crystal & space group & system & method & remark & calculated cell absorber E$_{g}$ [eV] & measured \\
\hline
orthorhombic MgCdSe$_{2}$ & Pmn2$_{1}$, No. 31 & - & HSE06, with r2SCAN's spin-orbit correction & - & 2.33 & - \\
trigonal Ga$_{2}$SeS & P-3m1, No. 164 & - & HSE06, with r2SCAN's spin-orbit correction & - & 2.12 & - \\
orthorhombic Mg$_{2}$ZnP$_{2}$ & Ibca, No. 73 & light: 638, lifetime: 1, gap: HSE06, bands: semilocal & HSE06, without spin-orbit coupling & - & 1.91 & - \\
orthorhombic LiSi$_{3}$P$_{3}$ & Pmc2$_{1}$, No. 26 & - & HSE06, without spin-orbit coupling & - & 1.58 & - \\
CuGa2AsTe2 & I-4m2 & - & HSE06, with r2SCAN's spin-orbit correction & - & 0.80 & - \\
monoclinic Zn$_{2}$Sn$_{2}$SbP$_{3}$ & C2, No. 5 & - & HSE06, with r2SCAN's spin-orbit correction & - & 0.99 & - \\
CdSiSb2 & I-42d & - & HSE06, with r2SCAN's spin-orbit correction & - & 1.08 & - \\
monoclinic Mg$_{2}$Cd$_{3}$TeS$_{4}$ & P2$_{1}$, No. 4 & light: lamp, lifetime: 1, gap: HSE06, bands: semilocal & HSE06, with r2SCAN's spin-orbit correction & - & 2.66 & - \\
NdZnAsO & P4/nmm & - & HSE06, without spin-orbit coupling & 4f levels left out & 1.60 & band gap 1.9 eV (optical) \\
BiSe2 & C2/m & - & HSE06, with r2SCAN's spin-orbit correction & - & 0.77 & - \\
orthorhombic Cd$_{2}$ZnS$_{3}$ & Cmc2$_{1}$, No. 36 & light: lamp, lifetime: 1, gap: HSE06, bands: semilocal & HSE06, with r2SCAN's spin-orbit correction & - & 2.49 & - \\
orthorhombic TiSn$_{7}$O$_{16}$ & Immm, No. 71 & - & HSE06, with r2SCAN's spin-orbit correction & - & 3.39 & - \\
tetragonal SrAu$_{2}$Se$_{2}$ & I4$_{1}$/amd, No. 141 & - & HSE06, with r2SCAN's spin-orbit correction & - & 2.06 & - \\
GaAl4Sb5 & Imm2 & - & HSE06, with r2SCAN's spin-orbit correction & - & 1.39 & Al0.8Ga0.2Sb (alloy, F-43m): band gap 1.49 eV (300 K, cast ingot, p-type 8.6e17 to 2.8e18 cm-3, optical) \\
monoclinic CuGaTeS & Cc, No. 9 & - & HSE06, with r2SCAN's spin-orbit correction & - & 1.65 & - \\
orthorhombic LaPS & Pnma, No. 62 & - & HSE06, with r2SCAN's spin-orbit correction & - & 0.77 & - \\
orthorhombic Na$_{2}$PtSe$_{2}$ & Cmc2$_{1}$, No. 36 & - & HSE06, with r2SCAN's spin-orbit correction & - & 1.82 & - \\
rhombohedral ScGa$_{3}$S$_{6}$ & R3, No. 146 & - & HSE06, with r2SCAN's spin-orbit correction & - & 1.97 & - \\
Ba4Ta2O9 & P63/m & - & HSE06, with r2SCAN's spin-orbit correction & - & 5.58 & - \\
orthorhombic Na$_{2}$PdSe$_{2}$ & Cmc2$_{1}$, No. 36 & - & HSE06, with r2SCAN's spin-orbit correction & - & 1.57 & - \\
tetragonal AgZn$_{2}$GaS$_{4}$ & I-4, No. 82 & light: lamp, lifetime: 1, gap: HSE06, bands: semilocal & HSE06, with r2SCAN's spin-orbit correction & - & 2.48 & - \\
tetragonal MgGa$_{2}$GeN$_{4}$ & I-42m, No. 121 & - & HSE06, with r2SCAN's spin-orbit correction & - & 3.47 & - \\
cubic Sr$_{2}$Sn & Fm-3m, No. 225 & light: 638, lifetime: 1, gap: HSE06, bands: semilocal & HSE06, with r2SCAN's spin-orbit correction & - & 0.84 & - \\
Ge8Te7Se & R3m & - & HSE06, with r2SCAN's spin-orbit correction & - & 0.53 & - \\
tetragonal LaZnPO & P4/nmm, No. 129 & - & HSE06, with r2SCAN's spin-orbit correction & - & 1.45 & band gap 1.5 eV (approximate) \\